First-principles data

Cl2CuFV (C2/m, monoclinic), at 6 GPa / HSE06 / net magnetic moment μ 0.00 μB/atom
ordered CdTe0.25S0.75 (P-43m, cubic) / r2SCAN / calculated VBM–CBM gap 1.12 eV
B2FeNi (Imma, orthorhombic), +4.5% biaxial strain in the (001) plane / revPBE / net magnetic moment μ 0.21 μB/atom
AuCoSn8 (C222, orthorhombic) / PBEsol / V/N 24.6 Å³ per atom
MgZn2Se3 (Imm2) / r2SCAN / first-shell Se bond distance (max.) 2.570 angstrom
Co6FeMn (Fm-3m, cubic) / SevenNet-l3i5 (machine-learned potential) / V/N 11.0 Å³ per atom
SiSn (Fm-3m) / r2SCAN / bulk modulus B 73 GPa
Zr3Si3N8 (Imm2), on the lattice of Ge3Si3N8 / PBE / lowest Γ-point phonon frequency excluding acoustic modes (imaginary reported as negative) 55.28 1/cm
CuAu-I ordered In0.5Ga0.5As (P-4m2, tetragonal) / PBE+D3 / V/N 26.1 Å³ per atom
PtTe (R-3m, rhombohedral), +1% biaxial strain in the (0001) plane / PBE+D3(BJ) / calculated VBM–CBM gap 0.00 eV; vs experiment: unstrained PtTe (R-3m): band gap 0 eV (a metal, no gap)
ordered Ga0.75Al0.25Sb (P3m1, trigonal) / GLLB-SC / orientationally averaged effective hole mass (harmonic average) 0.074 m_e
CoFe6 (C2/m, monoclinic) / PBE / net magnetic moment μ 2.31 μB/atom
NaCl-type aluminum arsenide / r2SCAN / D(E) averaged from about 0.2 eV below to about 0.2 eV above EF 0.350 states/eV per atom / average electron speed at the Fermi level 7.336 10⁵ m/s
Si5C4Ge (P3m1) / MACE-MPA-0 (machine-learned potential) / heat of formation -0.05 eV atom⁻¹
Cu3In2AlO6 (C2/m), +1% uniaxial strain along [100] / CHGNet 0.3.0 (machine-learned potential) / energy difference ΔE with respect to the unstrained lattice 0.699 meV per atom / uniaxial normal stress (compression negative) 1.747 GPa
YGaO3 (R32) / SevenNet-l3i5+D3(BJ) (machine-learned potential) / lowest Γ-point phonon frequency excluding acoustic modes (imaginary reported as negative) 126.4 1/cm